optB88-vdW predicts that monoclinic ScTaO$_{4}$ (P2$_{1}$/c) ((001) in-plane biaxial strain of -3.6%) (remark: doubtful) has an electron effective mass m* of 1.73 mₑ. PBE predicts that monoclinic NiPSe$_{3}$ (C2/m) has a maximum site-projected spin moment of 1.029 μ_B. PET-MAD-S 1.6+D3(BJ) (machine-learned potential) gives wurtzite GaN (P63mc) a V/N of 11.3 Å³/atom. Experiment gives it a volume of 11.52 Å³/atom (diffraction). PBEsol gives tetragonal In$_{3}$As$_{2}$Sb (I-4m2) (remark: doubtful) a G$_{VRH}$ of 22.53 GPa, a modulus of elasticity (Hill average) of 58.86 GPa, an elastic stiffness constant C$_{11}$ of 83.46 GPa, an elastic stiffness constant C$_{12}$ of 28.81 GPa, an elastic stiffness constant C$_{13}$ of 39.93 GPa and an elastic stiffness constant C$_{33}$ of 71.22 GPa. MACE-MPA-0 (machine-learned potential) gives trigonal Al$_{3}$P$_{2}$As (P3m1) an incompressibility of 93 GPa. PBE+U predicts that GdCo2Al9 (P6/mmm) has a V/N of 17.1 Å³/atom. PBEsol predicts that tetragonal AgO (P4$_{2}$/mmc) has a θ$_{D}$ from elastic constants of 168.6 K. PBEsol predicts that orthorhombic Cu$_{2}$NiSn (Amm2) has a longest Cu–neighbour distance in the first coordination sphere of 2.918 Å. PBEsol gives orthorhombic HfMo$_{2}$N$_{3}$ (Immm) an E$_{f}$ of -0.89 eV/atom. vdW-DF-cx gives tetragonal ordered Sn$_{0.5}$Ge$_{0.5}$O (P4/nmm) (remark: without LO-TO splitting) an ω$_{max}$(Γ) of 521 cm-1. PBE predicts that orthorhombic NbO$_{2}$ (Pbca) ((001) in-plane biaxial strain of -1%) has a lattice parameter along the a axis of 4.962 Å, a cell parameter along the b axis of 5.263 Å, a c of 9.946 Å, a theoretical density of 6.387 g/cc, a mean nearest-neighbour (NN) spacing of 2.053 Å and a smallest first-neighbour distance of oxygen of 2.025 Å. In experiments on unstrained NbO2 (I41/a), the density is 5.9 g/cm³ (X-ray). TPSS gives trigonal LiAuSn$_{2}$ (P-3m1) (-1.5% uniaxial deformation along [0001]) a DOS within ~0.2 eV of E$_{F}$ of 0.351 states/eV per atom, a mean Fermi velocity ⟨v$_{F}$⟩ of 9.841 10⁵ m/s and a uniaxial stress (+ tensile, − compressive) of -0.854 GPa.